[PET-OMAD-S (machine-learned potential)] KLiSe [P4/nmm]: cell volume per atom = 23.8 Å³/atom [observed: volume 24.62 Å³/atom (diffraction)]